First-principles data

With r²SCAN, we obtain for HfTiMoPt [P4mm] a volume of 17 A^3/atom. With r²SCAN+D3(BJ)-ATM, we obtain for Sc2N [P63mc] ((11-20) plane strained biaxially by +3.6%, remaining dimensions unchanged) an average DOS within approximately ±0.2 eV of the Fermi level of 0.772 states/eV per atom, an E(ε) − E(0) of 30.94 meV per atom and a half-trace of the in-plane stress tensor (compression negative) of 8.001 GPa. Calculations on PbZn3Se2Te2 [Cm] with LDA (remark: doubtful) yield a hole eff. mass (directional harmonic avg.) of 0.416 m0. Calculations on YZn2Al2 [I4/mmm] with GGA-PBEsol yield a frequency of the lowest Γ-point optical mode (negative values denote imaginary frequencies) of 101.6 1/cm. Calculations on La2GdPb9 [P-3m1] with r²SCAN yield a volume of 30 A^3/atom. Calculations on Sr2GaNbO6 [I4/m] with PET-OMAD-S (machine-learned potential) yield a frequency of the lowest Γ-point optical mode (negative values denote imaginary frequencies) of 26.55 1/cm. With SevenNet-0 (machine-learned potential), we obtain for Ba5Te3SSe [Cm] (remark: without LO-TO splitting) a maximum zone-center phonon frequency (no LO-TO splitting) of 153 1/cm. Calculations on B2ClBr5 [Pm] (external pressure of 8 GPa) with M06 yield a theoretical minimum vertical band gap of 5.042 eV. Calculations on HfSe [P63/mmc] with r²SCAN yield a theoretical density of 11.13 g cm⁻³, an average nearest-neighbor distance ⟨dNN⟩ of 2.727 Å, an a of 3.451 Å, a lattice constant c of 7.445 Å and a smallest separation between any hafnium atom and another atom of 2.727 Å. Calculations on Al7P2As3Sb2 [R3m] ((10-10) biaxial strain, ε = -3%) with r²SCAN yield a theoretical VBM–CBM gap of 0.2 eV. Calculations on TiMoC2 [R3m] with r²SCAN yield a formation energy from the elements of -0.6 eV per atom. Calculations on Ti2AgH2 [I4/mmm] (at the lattice parameters of Ti2FeH2) with LDA yield an average DOS within approximately ±0.2 eV of the Fermi level of 0.977 states/eV per atom. With GGA-PBEsol, we obtain for Ba2Cu3S5 [Cmmm] ((001) biaxial strain, ε = +2%) an a of 4.674 Å, a lattice parameter b of 23.87 Å, a lattice constant c of 4.241 Å, a theoretical density of 4.391 g cm⁻³, an average nearest-neighbor distance ⟨dNN⟩ of 2.431 Å and a shortest S nearest-neighbour distance of 2.215 Å. With r²SCAN, we obtain for AgCu8 [I4/mmm] (remark: doubtful: the k-mesh, or the interpolation on it, may be too coarse) an average DOS within approximately ±0.2 eV of the Fermi level of 0.287 states/eV per atom. Calculations on CdZn2SSe2 [Cm] ([100] axis strained uniaxially by +1%) with DD-r²SCANH yield a theoretical minimum vertical band gap of 2.493 eV. With GGA-PBEsol, we obtain for Hf2ZrTi3N6 [C2/m] (external pressure of 6 GPa) a frequency of the lowest Γ-point optical mode (negative values denote imaginary frequencies) of 109.7 1/cm. Calculations on YZrTaO6 [P42nm] with EV93 yield a me* of 1.80 m0. Calculations on Cd2Hg2SeS2Te [Pm] (+2% uniaxial strain along [010]) with optB88-vdW (remark: without LO-TO splitting) yield a maximum zone-center phonon frequency (no LO-TO splitting) of 246 1/cm. Calculations on rock-salt CaO [Fm-3m] with GGA-PBEsol yield a volume of 14 A^3/atom. When CaO (Fm-3m) is measured, the volume is 13.92 Å³/atom (298 K, diffraction). With r²SCAN, we obtain for VFe2 [Immm] (remark: doubtful) a volume of 12 A^3/atom. With r²SCAN-L, we obtain for Rb2NaTa3O9 [P-3m1] a theoretical minimum vertical band gap of 2.501 eV. With mTASK, we obtain for CsSrTlCl6 [P312] a me* of 3.31 m0. With PET-OMat-S (machine-learned potential), we obtain for ZnSn4SeTe4 [I4mm] a volume of 30 A^3/atom. With r²SCAN, we obtain for Hf2N [I41/amd] (at the lattice parameters of Ti2N) a frequency of the lowest Γ-point optical mode (negative values denote imaginary frequencies) of 151.4 1/cm. With GGA-PBEsol, we obtain for ZrV2N3 [R32] an average DOS within approximately ±0.4 eV of the Fermi level of 0.470 states/eV per atom, a G_VRH of 168.0 GPa, a Young's modulus (Voigt–Reuss–Hill average) of 426.2 GPa, a C11 of 528.6 GPa, a C12 of 199.2 GPa and a C13 of 162.5 GPa. With r²SCAN, we obtain for Mg2HgZnTe4 [P-4m2] a me* of 0.14 m0. Calculations on HfTaCu [P4/nmm] with HSE yield a formation energy from the elements of -0.1 eV per atom. With HSE, we obtain for CsNa2LaI6 [R3] a theoretical VBM–CBM gap of 4.5 eV. Calculations on Zr2S3Te [P3m1] ((0001) plane strained biaxially by +1%, remaining dimensions unchanged) with rVV10 yield an average DOS within approximately ±0.2 eV of the Fermi level of 0.263 states/eV per atom, an E(ε) − E(0) of 1.760 meV per atom and a half-trace of the in-plane stress tensor (compression negative) of 1.191 GPa. Calculations on AgCuZnGeSe4 [I-4] with HSE yield a theoretical VBM–CBM gap of 1.1 eV. Calculations on Y3Ag2Al [P-3m1] with LDA yield a formation energy from the elements of -0.4 eV per atom. With r²SCAN, we obtain for CaGe2O5 [P-1] ((100) biaxial strain, ε = -2%) a half-trace of the in-plane stress tensor (compression negative) of -6.382 GPa.